Calculated properties

Within PBEsol, MnRuRhGe [F-43m] (-2% biaxial strain in the (001) plane) is found to have a magnetization M of 1.0 μB per atom. Cu5Hg2Al [I4/mmm] was studied in TM (remark: doubtful: the cell isn't fully relaxed), where its N(E) within ~0.2 eV of E_F equals 0.257 states/eV per atom. F₆NiPt [P312] was studied in LDA+U, where its magnetization M equals 0.2 μB per atom. In the lab, F6NiPt (LiSbF6 type, R-3) shows a saturation moment per atom of 0.136 μB (4.2 K, magnetization vs 1/H). Y2Zn17 [R-3m] (-1.2% biaxial strain in the (0001) plane) was studied in MACE-MPA-0 (machine-learned potential), where its total energy per atom referenced to zero strain equals 2.521 meV/atom and its average in-plane normal stress (+ tensile, − compressive) equals -2.172 GPa. Within HSE06, NbS₂Se₆Sn₃ [P2/m] is found to have a theoretical E_gap of 0.0 eV. Within rev-vdW-DF2+U, BrCrI₂ [Amm2] (remark: not the ground state; doubtful: it includes the strain energy of another functional's geometry) is found to have an E − E(Ama2) of -0.110 meV/atom. P₂ScZr [Fd3̄m] was studied in AM05 (remark: doubtful: it includes the strain energy of another functional's geometry), where its configurational energy (R3̄m ordering taken as zero) equals 0.116 meV/atom. AlInZr₄ [Pmma] was studied in PBEsol, where its average volume per atom equals 21 Å³ per atom. CrRb₃Te₄ [I4̄3m] was studied in HSE06, where its max. atomic spin moment m_s equals 2.951 μB. Within TASK, CsGaTe₂ [Ama2] (+1.5% shear strain between [100] and [001]) is found to have a theoretical E_gap of 2.5 eV. Within PBEsol, As₃CsMg₂Zn₂ [Pmmm] is found to have a theoretical direct band gap of 0.677 eV. AlTe₂ [P1̄] was studied in r²SCAN+D3(BJ), where its theoretical E_gap equals 0.6 eV. C₂₆H₁₈Se₂ [P1̄] (at 0.5 GPa) was studied in LDA (remark: doubtful), where its reciprocal of the direction-averaged inverse hole effective mass equals 3.712 mₑ. Within PBEsol, Fe3Pd3Mn2 [Pmmm] (remark: not the ground state) is found to have a theoretical density of 9.342 g/cm3, a nearest-neighbor distance averaged over all atoms of 2.600 Å, a unit-cell parameter a of 3.588 Å, a b-axis lattice constant of 3.763 Å, a lattice parameter c of 7.856 Å and a ⟨d_NN⟩ (Mn site, 12-fold coordination) of 2.660 Å. Cl₆Cs₂LiSc [Fm3̄m] was studied in PBEsol (remark: doubtful), where its electron effective mass m* equals 2.22 mₑ. Au5NiBi [P4/mmm] was studied in HSE06 (remark: without LO-TO splitting), where its highest-frequency Γ mode without LO–TO splitting equals 156 cm-1. Within HSE06, AuW₃ [Pm3̄n] (+0.8% uniaxial strain along [111]) (remark: doubtful) is found to have a N(E) within ~0.2 eV of E_F of 0.627 states/eV per atom. Within LDA, As₄CrFe₂Mo [Pm] is found to have a magnetization M of 0.7 μB per atom. Within r²SCAN, LuScGa2O6 [P-3] is found to have an electron effective mass m* of 0.39 mₑ. Within PBEsol, Co₃GeNi₂ [P3̄m1] is found to have a ΔE_f of 0.0 eV/atom. Within HSE06, Au2InGaS4 [P2221] is found to have a theoretical direct band gap of 0.600 eV. WO3 [Pbcn] (at 8 GPa) was studied in MACE-MPA-0 (machine-learned potential), where its average volume per atom equals 13 Å³ per atom. When WO3 (P21/c) at ambient pressure is measured, the volume is 13.24 Å³/atom (diffraction). Hg₃Se₅Zn₂ [R3m] was studied in GAM, where its average volume per atom equals 30 Å³ per atom. BaSiP2O8 [C2/m] (-2.4% biaxial strain in the (001) plane) was studied in r²SCAN, where its average in-plane normal stress (+ tensile, − compressive) equals -7.252 GPa.